Computed values

Calculations on monoclinic cadmium orthotellurate with HSE06@PBE yield a computed E_gap of 2.22 eV.

Calculations on BaS2 (C2/c) (+2% biaxial strain in the (001) plane) with HSE06@PBE yield a computed E_gap of 2.70 eV. Measurements on BaS2 (C2/c) find an optical gap of 2.7 eV (give or take 0.1, taken as an indirect gap, at room temperature, from a Tauc plot of transmittance, on a polycrystalline film).

With PBE+SOC, we obtain for sphalerite zinc telluride (+2.25% (001) biaxial strain) a computed E_gap of 0.89 eV. Experimentally, unstrained ZnTe (F-43m) has a band gap of 2.26 eV (298 K).

Calculations on Rb (rubidium) (Im-3m, cubic) (+2% uniaxial strain parallel to [001]) with DFT (PBEsol) yield a computed E_gap of 0.00 eV. As measured, unstrained Rb (Im-3m) has a band gap of 0 eV (a metal, no gap).

Calculations on Cs2CdPbBr6 (Fm-3m, cubic) (+1% (001) biaxial strain) with DFT (PBE) yield a computed E_gap of 1.73 eV.

Calculations on SnGeSTe (Cm, monoclinic) (-3% uniaxial strain parallel to [010]) with WC yield a computed E_gap of 0.25 eV.

Calculations on MgZnPb2Sb4 (I-4) with DFT (PBEsol) yield a computed E_gap of 0.00 eV.

With DFT (PBEsol), we obtain for La2Ni2In (P4/mbm) (+1.12% shear strain between [100] and [001]) a computed E_gap of 0.00 eV. In experiments on unstrained La2Ni2In (tetragonal Mo2FeB2 type, P4/mbm), the band gap is 0 eV (metallic, no gap).